Computed values

| compound | symmetry | case | method | result | observed |
|---|---|---|---|---|---|
| Ca(OH)2 | P-3m1 | - | LDA | bulk modulus 52 GPa | bulk modulus = 31.6 GPa (single crystal, Brillouin scattering) |
| pyrite-type manganese diselenide | - | - | PBE0 | energy of formation -0.72 eV per atom | formation enthalpy = -40 kcal/mol |
| cubic nickelous oxide | - | - | BLYP | volume 9.6 Å³ per atom | volume = 9.12 Å³/atom (diffraction) |
| Na₃MoO₄Cl | P4/nmm | on the r2SCAN structure | PBE0 | theoretical band gap 6.66 eV | - |